Computed values

Formula & Space group & Case & Theory & Remark & Result & experiment \\
\hline
Hg2 Pb1 Te4 Zn1 & R3m & - & LDA & doubtful: it includes the strain energy of another functional's geometry & E$_{form}$ -0.15 eV per atom & - \\
Bi3SbTe3 & P21/m & on the lattice of Bi3SbSe3 & HSE & - & calculated minimum direct energy gap 0.554 eV & - \\
Bi6 O8 Te1 & R$\bar{3}$ & - & LAK & doubtful & direction-averaged hole mass m$_{h}$ (harmonic mean) 1.316 m_0 & - \\
Ge1 Nb7 & Pm$\bar{3}$ & - & r²SCAN & - & D(E) averaged from about 0.2 eV below to about 0.2 eV above E$_{F}$ 0.786 states/eV per atom; VRH shear modulus G 71.09 GPa; VRH Young's modulus 188.2 GPa; elastic tensor component C$_{11}$ 272.9 GPa; elastic tensor component C$_{12}$ 130.3 GPa; elastic tensor component C$_{44}$ 70.94 GPa & - \\
scheelite-type SrMoO$_{4}$ & I4$_{1}$/a & at 8 GPa & vdW-DF2 & - & CBM effective mass 2.68 m_0 & - \\
Hf5Sb4 & I4/m & - & BEEF-vdW & - & E$_{form}$ -0.38 eV per atom & - \\
Ge2 H2 S3 & R$\bar{3}$ & - & TASK & - & calculated band-gap energy 3.59 eV & - \\
Rb2 Sn1 Te4 Zn1 & I$\bar{4}$2m & on the lattice of Rb2CdSnTe4 & HSE & - & calculated band-gap energy 1.60 eV & - \\
infinite-layer nickelate GdNiO$_{2}$ & - & - & mBEEF & - & cell volume per atom 12.0 Å³ per atom & - \\
TaReTe4 & Amm2 & - & optB88-vdW & doubtful: it includes the strain energy of another functional's geometry & total energy with respect to the Pmmn-ordered phase 115.7 meV per atom & - \\
Al6 B1 N6 Sb1 & R3m & - & MACE-MPA-0 (machine-learned potential) & - & E$_{form}$ -0.98 eV per atom & - \\
C6 N6 S3 & P2$_{1}$ & - & BEEF-vdW & - & CBM effective mass 1.39 m_0 & - \\
C1 S2 & P4$_{2}$/mnm & - & evGW0@r2SCAN & - & calculated band-gap energy 5.80 eV & - \\
S1 Se1 U1 & Pnma & - & r²SCAN & - & net magnetization 0.67 Bohr magnetons per atom & saturation moment per atom = 0.3633 μB (2 K, SQUID magnetometry) \\
La3 Mg1 N1 & Pmmm & - & r²SCAN & - & incompressibility 43 GPa & - \\
cassiterite (SnO$_{2}$) & - & -0.8% uniaxial strain along [110] & r²SCAN & - & calculated band-gap energy 1.81 eV & unstrained SnO2 (P42/mnm): band gap = 3.6 eV (bulk) \\